First-principles data

NiAs-type BaO in P63/mmc, Lu substituting for Ba, 4.17% Lu by r2SCAN meta-GGA => lattice parameter a 3.769 Å, unit cell dimension c 6.567 Å, mean distance between the dopant and its 6 nearest neighbours 2.341 Å, ΔV/V (per-atom volumes) -1.658 %
niobium diarsenide (NbAs₂) in C2/m, substitutional Cu impurity at the As site (8-fold site), 1 in 24 by r2SCAN meta-GGA => lattice parameter a 9.374 Å, b-axis length 3.436 Å, unit cell dimension c 7.796 Å, mean distance between the dopant and its 8 nearest neighbours 2.854 Å, ΔV/V (per-atom volumes) -0.211 %
Ti₂CoNiSi₂ in Pmc2₁ by r2SCAN meta-GGA => lattice parameter a 3.647 Å, b-axis length 6.915 Å, unit cell dimension c 6.121 Å
WMoS₄ in Cm, substitutional Se impurity at the S site (site 1 of 4), 1 in 24 by r2SCAN+D3(BJ) => lattice parameter a 12.52 Å, b-axis length 3.177 Å, unit cell dimension c 5.502 Å, mean distance between the dopant and its 3 nearest neighbours 2.524 Å, ΔV/V (per-atom volumes) 0.690 %
Ag3SbS2Se2 in C2, Cl substituting for S, 1 in 8 by r2SCAN meta-GGA => lattice parameter a 13.49 Å, b-axis length 5.830 Å, unit cell dimension c 5.915 Å, mean distance between the dopant and its 4 nearest neighbours 2.801 Å, ΔV/V (per-atom volumes) 0.641 %
rhombohedral barium bismuthate in R3̄ by r2SCAN meta-GGA => lattice parameter a 6.203 Å, unit cell dimension c 14.97 Å [experiment: a = 6.179, c = 15.039 Å (diffraction)]
Ca3Mg2In3 in Immm by r2SCAN meta-GGA => lattice parameter a 4.730 Å, b-axis length 4.959 Å, unit cell dimension c 18.02 Å, density 4.034 g/cm³, mean distance to the closest neighbouring atom 3.155 Å, shortest interatomic distance d_min 3.004 Å
Ag₂HfCl₆ in P3̄1m by HSE06+D3 => lattice parameter a 6.749 Å, unit cell dimension c 6.008 Å, density 4.253 g/cm³, mean distance to the closest neighbouring atom 2.527 Å, average layer spacing d_avg 6.008 Å
CoCu in R-3m by r2SCAN meta-GGA => lattice parameter a 2.497 Å, unit cell dimension c 49.38 Å
Pd₄GeSe₈ in I4̄m2 by r2SCAN meta-GGA => lattice parameter a 7.498 Å, unit cell dimension c 10.60 Å
H₄CdCN₂OCl₂ in P1̄, substitutional Br impurity at the Cl site (2-fold site), 1 in 8 by r2SCAN+D3(BJ) => lattice parameter a 3.771 Å, b-axis length 8.092 Å, unit cell dimension c 9.806 Å, average distance from the dopant site to its nearest neighbor 2.427 Å, ΔV/V (per-atom volumes) 1.550 %
LaCu₄AsP₂ in P4/nmm by r2SCAN meta-GGA => lattice parameter a 5.877 Å, unit cell dimension c 7.388 Å
Rb₂KRhF₆ in Fm3̄m by HSE06 hybrid DFT => lattice parameter a 8.971 Å [experiment: a = 8.876 Å (diffraction)]
beta-Mn₃Al₉Si, substitutional Ag impurity at the Mn site, 1 in 6 by r2SCAN meta-GGA => lattice parameter a 7.527 Å, unit cell dimension c 7.726 Å, mean distance between the dopant and its 12 nearest neighbours 2.693 Å, ΔV/V (per-atom volumes) 2.311 %
WTiSiGe₃ in C2 by r2SCAN meta-GGA => lattice parameter a 4.834 Å, b-axis length 8.664 Å, unit cell dimension c 4.944 Å, density 8.777 g/cm³, mean distance to the closest neighbouring atom 2.553 Å, average distance between Ti and its 14 nearest neighbours 2.898 Å
Pd₅AgSe in P4/mmm, substitutional Pt impurity at the Pd site (12-fold site), 1 in 20 by r2SCAN meta-GGA => lattice parameter a 4.002 Å, unit cell dimension c 7.085 Å, mean distance between the dopant and its 12 nearest neighbours 2.827 Å, ΔV/V (per-atom volumes) 0.072 %